Computed values

* Ti3CdC (#221): DFT (LDA) mean atomic volume 14.3 Å^3/atom
* YAs (yttrium arsenide) (#225), same cell size and shape as YSb: DFT-PBE (remark: without LO-TO splitting) highest Γ-point phonon frequency 102 cm-1
* ScAg2 (#139): DFT-PBEsol ρλ figure of merit for basal-plane transport 15.57 10⁻¹⁶ Ω m², ρλ along the c-axis 16.40 10⁻¹⁶ Ω m²
* delta′-niobium nitride: DFT-PBE mean atomic volume 10.7 Å^3/atom [observed: volume 10.55 Å³/atom (diffraction)]
* Ti (titanium) (#191): GFN1-xTB (tight binding) mean atomic volume 18.2 Å^3/atom [observed: Ti (P63/mmc): volume 17.66 Å³/atom (diffraction)]
* hexagonal vanadium diboride, P = 15 GPa: DFT-PBEsol volume strain εV -4.526 %
* BaCO3 (barium carbonate) (#160): GW (G0W0 from PBE) calculated bandgap energy 7.12 eV
* Li (Fm-3m): DFT-r2SCAN electron-phonon mass enhancement parameter λ 0.372, mean free path le of conduction electrons at 300 K 11.86 nm [observed: Li (phase not stated): electron–phonon coupling constant 0.25 (point-contact (transport-like) lambda, free-electron model, point-contact spectroscopy)]
* KI (potassium iodide) (#225), P = 1 GPa: GW (G0W0 from PBE) calculated bandgap energy 6.18 eV [observed: KI (Fm-3m) at ambient pressure: band gap 6.3 eV]
* RbLiO (P4/nmm): DFT (LDA) formation enthalpy -1.66 eV/atom
* MgSc (#221), same cell size and shape as MgLa: DFT-PBEsol (remark: doubtful) electron-phonon mass enhancement parameter λ 0.593
* GeSiC2 (P-4m2): DFT-PBE me* 0.31 m_0
* AlTiCN (#156), same cell size and shape as AlWCN: DFT-r2SCAN calculated Eg (direct) 1.221 eV
* rock-salt zirconium nitride, P = 16 GPa: DFT-PBE density of states N(E) averaged over approximately EF ± 0.2 eV 0.313 states/eV per atom, average vF 10.71 10⁵ m/s
* ordered Zr0.25Ti0.75C (#221): PET-OMAD-S (machine-learned potential) mean atomic volume 10.7 Å^3/atom
* TaLuS2 (#187): DFT-PBEsol calculated bandgap energy 0.00 eV